Simulation summary

crystal; symmetry; case; theory; remark; result; experiment
NbTa2C2; R-3m; on the lattice of NbV2C2; HSE06 hybrid DFT; -; theoretical VBM–CBM gap 0.00 eV; -
OsPt5; Cmmm; -; PET-OMat-S (machine-learned potential); -; formation enthalpy 0.08 eV atom⁻¹; -
TaWB; Cmcm; -; r2SCAN meta-GGA; -; "λ 0.296; electronic MFP λe (T = 300 K) 14.02 nm"; -
MoVRuC; P-3m1; -; rMS-RPBEl; -; density of states within about 0.2 eV of the Fermi energy 0.663 states/eV per atom; -
hexagonal tungsten monocarbide; -; +2.25% shear, axes [0001] and [11-20]; TM; -; "density of states within about 0.2 eV of the Fermi energy 0.139 states/eV per atom; elastic strain energy 5.285 meV atom⁻¹; shear stress 7.228 GPa"; -
LuRu3B; Pm-3m; -; rev-vdW-DF2; -; mean atomic volume 14.3 Å^3/atom; -
SrZnInSi2; Imm2; -; DFT (PBEsol); -; "density of states within about 0.2 eV of the Fermi energy 0.230 states/eV per atom; Hill-averaged shear modulus GH 25.10 GPa; isotropic Young's modulus in the Voigt–Reuss–Hill (VRH) scheme 66.55 GPa; polarization-averaged intraband plasma energy 4.908 eV; ρ0λ averaged over transport directions 21.04 10⁻¹⁶ Ω m²; ν_VRH 0.326"; -
InGaB2N4; I-42m; +1.6% axial strain in the [001] direction; r2SCAN meta-GGA; -; "lattice parameter a 4.068 Å; c-axis lattice parameter 8.976 Å; crystallographic density Dx 5.863 g/cm^3; average nearest-neighbor distance 1.753 Å; shortest B–neighbor distance in the first coordination shell 1.666 Å; maximum distance from B to its first-shell neighbors 1.666 Å"; -
CaTlSbBr3Cl3; P1; -; HSE06 hybrid DFT; -; theoretical VBM–CBM gap 3.57 eV; -
AgAlSnS4; I-4; -; SCAN+rVV10; -; mean atomic volume 23.5 Å^3/atom; -
RbC2N2Br; C2/m; -; M08-HX; -; theoretical lowest direct band-gap energy E_dir 8.795 eV; -
Mg2Cd2SSe3; P3m1; +1% biaxial strain in the (11-20) plane; DD-r2SCANH; -; theoretical lowest direct band-gap energy E_dir 2.838 eV; -
lanthanum oxyselenide; I4/mmm; +1% (001) biaxial strain; MS1; -; mean atomic volume 21.0 Å^3/atom; unstrained La2O2Se (P-3m1): volume = 20.44 Å³/atom (diffraction)
TiP-type zirconium monoarsenide; P6_3/mmc; pressure: 5 GPa; DFT (PBEsol); -; theoretical VBM–CBM gap 0.00 eV; ZrAs (P63/mmc) at ambient pressure: band gap = 0 eV (metallic, no gap)
Bi4P2S3; P-3m1; -; rVV10; -; mean atomic volume 26.5 Å^3/atom; -
GaAlN2; P4/mmm; -; HSE06 hybrid DFT; without LO-TO splitting; ω_max(Γ) 680 1/cm; -